DFT results

With PBEsol, we obtain for tetragonal Cu<sub>2</sub>VZrSi<sub>4</sub> in P4mm an average volume per atom of 14 A^3/atom. Measurements on Sn2Co3S2 (R-3m) find a volume of 15.54 Å³/atom (diffraction). With PET-OMat-S (machine-learned potential), we obtain for shandite-type Sn<sub>2</sub>Co<sub>3</sub>S<sub>2</sub> an average volume per atom of 16 A^3/atom. With revTPSS, we obtain for rhombohedral AlGa<sub>4</sub>N<sub>2</sub>P<sub>3</sub> in R3m (at 10 GPa) an average volume per atom of 15 A^3/atom. Measurements on unstrained La2O2S (P-3m1) find a volume of 19.70 Å³/atom (diffraction). Calculations on hexagonal La2O2S in P-3m1 (+3% biaxial strain in the (0001) plane) with r2SCAN yield an average volume per atom of 20 A^3/atom. Calculations on ZrNbNi2Si4 in P4mm with PBEsol yield an average volume per atom of 14 A^3/atom. Calculations on orthorhombic Ag<sub>2</sub>Cu<sub>2</sub>Rh<sub>3</sub> in Amm2 with r2SCAN yield an average volume per atom of 14 A^3/atom. With r²SCAN+rVV10, we obtain for tetragonal MnRb<sub>2</sub>Br<sub>4</sub> in I4/mmm (remark: not the ground state) an average volume per atom of 34 A^3/atom. Calculations on trigonal PdCo<sub>2</sub>La<sub>6</sub> in P-31m (P-31m order with 67% unlike pairs) with BEEF-vdW yield an average volume per atom of 32 A^3/atom. With rVV10, we obtain for cubic PbRhTiLi in F-43m an average volume per atom of 17 A^3/atom. Experiment gives RuTa (P4/mmm) at ambient pressure a volume of 15.79 Å³/atom (diffraction). Calculations on tetragonal RuTa in P4/mmm (at 4 GPa) with r2SCAN yield an average volume per atom of 16 A^3/atom. Calculations on Zr4PbCdC2 in P-6m2 with PET-MAD-S 1.6 (machine-learned potential) yield an average volume per atom of 19 A^3/atom. With PBEsol, we obtain for tetragonal Bi<sub>4</sub>Pt<sub>4</sub>Zr<sub>2</sub>Hf in I-42m an average volume per atom of 24 A^3/atom.